compound & space group & case & method & remark & result & measured \\
\hline
orthorhombic Ti3MoCN(010) & Imm2, no. 44 & 8.4 Å thick layer & DFT (LDA) & - & WF 3.91 eV & - \\
rhombohedral NaNbO3 (sodium niobium oxide) & R3c, no. 161 & - & DFT (LDA) & - & mean atomic volume 11.5 Å³/atom & volume = 11.93 Å³/atom (84 K, diffraction) \\
monoclinic Ga2Al3P5 & Cm, no. 8 & Zn_Al (site 1 of 3), 11.1% Zn-doped & DFT-r2SCAN & doubtful: the k-mesh, or the interpolation on it, may be too coarse & a 12.81 Å; unit-cell parameter b 3.854 Å; unit-cell edge length c 9.449 Å & - \\
tetragonal NaI3O8 & P-4, no. 81 & - & vdW-DF & - & mean atomic volume 17.0 Å³/atom & - \\
α-sodium hexafluoroarsenate(V) & - & Si_As, substituted fraction x = 1/4 & r2SCAN+rVV10 & - & total magnetic moment per cell 1 μB; maximum site-projected spin moment 0.157 μB & - \\
cubic Na3LiI4 & Pm-3m, no. 221 & - & HSE06@PBE & - & theoretical energy band gap 4.64 eV & - \\
InGaSe2 & - & 2D sheet & revPBE & doubtful & conduction band minimum below the vacuum level 3.72 eV & - \\
rhombohedral AuInTe2 & R3m, no. 160 & - & PET-OMAD-S (machine-learned potential) & without LO-TO splitting & highest Γ-point phonon frequency 177 cm^-1 & - \\
triclinic Sc8AlGaN10 & P-1, no. 2 & - & DFT-r2SCAN & doubtful: it includes the strain energy of another functional's geometry & heat of formation -1.88 eV per atom & - \\
orthorhombic Ga3AsSb2 & Imm2, no. 44 & - & DFT (LDA) & - & mean atomic volume 25.8 Å³/atom & - \\
orthorhombic MnSeO3 (manganese(II) selenite) & Pnma, no. 62 & - & DFT-PBEsol & not the ground state & maximum site-projected spin moment 4.094 μB & ordered moment = 4.64 μB (perovskite, for Mn, 2.6 K, neutron powder diffraction) \\
quartz-type germanium oxide & - & - & rigid-ion Morse (force field) & - & mean atomic volume 16.6 Å³/atom & volume = 13.53 Å³/atom (diffraction) \\
NiSi (nickel monosilicide) & - & (001) slab, approximately 8 Å thick, with Al on the outermost Si sites & WC & - & WF 4.03 eV & - \\
rutile titania & - & N_O, -1.2% biaxial strain in the (001) plane, 1/16 doping & DFT-r2SCAN & - & total magnetic moment per cell 1 μB; maximum site-projected spin moment 0.539 μB & - \\
orthorhombic PdAuSn8 & C222, no. 21 & - & PET-OMAD-S (machine-learned potential) & - & heat of formation -0.21 eV per atom & - \\
orthorhombic ScCdInO4 & Imma, no. 74 & - & DFT-PBE & - & a 6.473 Å; unit-cell parameter b 6.545 Å; unit-cell edge length c 9.245 Å & - \\
monoclinic SnSi3O8 & C2/m, no. 12 & - & DFT-PBEsol & - & hole effective mass mh* harmonically averaged over directions 1.309 m0 & - \\
ZrSn3S8 & P2/m & - & MACE-MPA-0+D3(BJ) (machine-learned potential) & - & bulk modulus B0 46 GPa & - \\
rhombohedral YNbC2 & R-3m, no. 166 & Nb_Y⁰, 28 atoms per supercell & DFT-PBE & - & mean outward NN displacement Δr around the defect -0.138 Å; displacement d_max of the most displaced host atom 0.139 Å & - \\
monoclinic HfPtS2Se2 & Pm, no. 6 & P_Se (next to 2 Hf and 1 Pt), substituted fraction x = 1/8 & PBE+D3(BJ) & - & substitution energy E_sub 1.66 eV & - \\
tetragonal Fe4Ni & I4/m, no. 87 & - & DFT-PBE & - & electronic DOS in a window of about ±0.2 eV centered on the Fermi energy 0.879 states/eV per atom; DOS spin polarization near EF -53.13 %; maximum site-projected spin moment 2.602 μB & - \\
monoclinic Mn2Cu3 & C2/m, no. 12 & - & DFT-PBEsol & - & net spin moment 1.29 Bohr magnetons per atom & - \\
rhombohedral ZrTiN2 & R-3m, no. 166 & - & DFT-r2SCAN & - & electronic DOS in a window of about ±0.4 eV centered on the Fermi energy 0.360 states/eV per atom & - \\
galena (lead sulphide) & - & (001)-oriented surface, 11.7 Å thick layer & DFT-PBE & - & conduction band minimum below the vacuum level 3.00 eV & PbS (Fm-3m): electron affinity = 4.6 eV (300 K) \\